Simulation summary

Compound	Space group	System	Functional	Remark	Result	measured
TiMnSi2(100) slab	Pmn21, no. 31	7.5 Å film	GGA-PBEsol	-	electronic density of states near the Fermi level (within about 0.2 eV) 0.770 states/eV per atom; spin polarisation near the Fermi level -19.73 %; largest atomic spin magnetic moment 1.866 μB	-
YAl2N3(10-10) slab	P-3m1, no. 164	13.4 Å film	GGA-PBEsol	-	ionisation energy 2.25 eV	-
MoReS4	Pmma, no. 51	-	PBE+D3(BJ)	-	electronic density of states near the Fermi level (within about 0.4 eV) 0.418 states/eV per atom	-
Eu4Cl5F3	P-43m	-	GGA-PBEsol	-	net magnetization 2.33 μ_B/atom	-
cassiterite (SnO2)	-	(100) face, 4.8 Å film	CHGNet 0.3.0 (machine-learned potential)	-	specific surface energy 0.94 J/m2	-
NiCu9	P-6m2, no. 187	-	revTPSS	-	electronic density of states near the Fermi level (within about 0.4 eV) 0.449 states/eV per atom; spin polarisation near the Fermi level -6.97 %; largest atomic spin magnetic moment 0.169 μB	-
Ir2P	Fm-3m	Sb substituting for P, 1 in 8	RPBE	doubtful: it includes the strain energy of another functional's geometry	substitutional energy 2.42 eV	-
Ga3Te4	I41/amd	Ge substituting for Ga (6-fold site), 1 in 12	GGA-PBEsol	-	electronic density of states near the Fermi level (within about 0.4 eV) 0.299 states/eV per atom	-
ε-InSe	P-6m2	sheet, 1 layer	HSE06@PBE	-	conduction band minimum below the vacuum level 4.07 eV	InSe (layered, R3m): electron affinity = 4.45 eV (few layers)
SiC2(10-11) slab	P-3m1, no. 164	11.9 Å film	GGA-PBEsol	-	electron work function 4.47 eV	-
Re3N(11-20) slab	P-6m2, no. 187	7.0 Å film	PET-OMAD-S (machine-learned potential)	-	specific surface energy 3.70 J/m2	-
3R-MoSe2	R3m, no. 160	sheet, 3 layers	vdW-DF-C09	doubtful	conduction band minimum below the vacuum level 4.27 eV	-
WSTe	P-3m1, no. 164	neutral missing Te atom, under -2.25% of biaxial strain in the (0001) plane (on the ordered crystal's own axes), 24-atom cell, from the pure elements	PBE+D3(BJ)	-	formation enthalpy 1.74 eV	-
P-AuBr	-	sheet, 3 layers	PBE0@PBE	-	ionisation energy 6.15 eV	-
MnNiSeTe(11-20) slab	P3m1, no. 156	5.8 Å film	GGA-PBE	-	largest atomic spin magnetic moment 3.507 μB	-
thortveitite-type In2Ge2O7(110) slab	C2/m, no. 12	16.0 Å film	GGA-PBEsol	doubtful: it includes the strain energy of another functional's geometry	specific surface energy 0.97 J/m2	-
ZrGeO4	I41/a, no. 88	-	GGA-PBEsol	-	static dielectric constant ε0 18.7	-
Al2GaNP2(11-20) slab	P3m1, no. 156	3.6 Å film	HSE03	-	calculated band gap 2.43 eV	-
vacancy-ordered double perovskite Rb2PtI6	-	-	GGA-PBE	-	calculated maximum bandgap in the neighbourhood of the Fermi energy 0.496 eV; calculated energy gap between occupied and unoccupied states 0.496 eV	optical gap = 1.33 eV (powder)
monoclinic Co3Se4(001) slab	-	15.8 Å film	GGA-PBEsol	-	electron work function 5.06 eV	-
ordered Sn0.25Ge0.75(11-20) slab	R3m, no. 160	4.2 Å film, hydrogen-capped	GGA-PBE	-	slab thickness between the outermost non-H nuclei 2.168 Å; minimum interatomic distance excluding H atoms 2.459 Å	-
SrRuO3	Cmcm, no. 63	neutral missing O atom (5-fold site), 30-atom cell	DFT-LDA	-	electronic density of states near the Fermi level (within about 0.4 eV) 0.599 states/eV per atom	-
SrPd2As2	I4/mmm	-	GGA-PBE	-	electronic density of states near the Fermi level (within about 0.4 eV) 0.438 states/eV per atom	-
ordered Mg0.5Zn0.5O(11-20) slab	P3m1, no. 156	8.2 Å film	GGA-PBE	-	conduction band minimum below the vacuum level 3.67 eV	-